Calculated properties

PET-OMAD-S (machine-learned potential) predicts that PbGaCa₂ (Amm2) has a formation enthalpy of -0.52 eV atom⁻¹.
PBE gives Al₂Ni₉Ge (P4/mmm) (+2.25% biaxial strain in the (100) plane) a maximum site-projected spin moment of 0.000 μ_B.
LDA gives umangite (Cu₃Se₂) (+6.75% shear strain between [001] and [110]) a theoretical Eg of 0.00 eV.
PBEsol predicts that MnFeNi6 (Fm-3m) has an average volume per atom of 10.8 A^3/atom.
Experiment gives CdO (Fm-3m) a volume of 12.94 Å³/atom (diffraction). r²SCAN predicts that cadmium(II) oxide (Fm3̄m) has an average volume per atom of 13.2 A^3/atom.
In the lab, unstrained TiO2 (P42/mnm) shows a volume of 10.38 Å³/atom (diffraction). PBE gives titania (P6₂22) (-1% biaxial strain in the (10-10) plane) an average volume per atom of 20.0 A^3/atom.
PBEsol gives Fe₄Cr (C2/m) (+3.6% uniaxial strain along [001]) (remark: doubtful) a maximum first-shell Cr–neighbour separation r_max of 2.506 Å and an average strain perpendicular to the loading direction of -0.853 %.
MACE-MPA-0 (machine-learned potential) predicts that Ag3In3SnSb (Pmm2) (remark: without LO-TO splitting) has a highest Γ-point phonon frequency of 135 cm⁻¹.
When unstrained TlPbI3 (Cmcm) is measured, the band gap is 2.17 eV (single crystal, UV-vis-IR absorption spectroscopy). HSEsol gives TlPbI3 (Cmcm) (+1.5% shear strain between [001] and [100]) a theoretical Eg of 2.81 eV.
Measurements on GaInO3 (β-Ga2O3 type, C2/m) find a band gap of 3.3 eV (approximate). RPBE gives hexagonal GaInO₃ (P6₃/mmc) a theoretical Eg of 1.68 eV.
PBEsol gives kutnohorite MnCaC₂O₆ a maximum site-projected spin moment of 4.382 μ_B.
PBE predicts that scandium monoselenide (Fm3̄m) (on the lattice of ScS) has a theoretical Eg of 0.00 eV.